Formula	Space group	Method	Volume [Å³ per atom]	expt.
α-selenious anhydride	-	HSE06+D3(BJ)	14	volume = 14.75 Å³/atom (286 K, diffraction)
Ti₆Ga₂O	Fm-3m	DFT (PBEsol)	14	-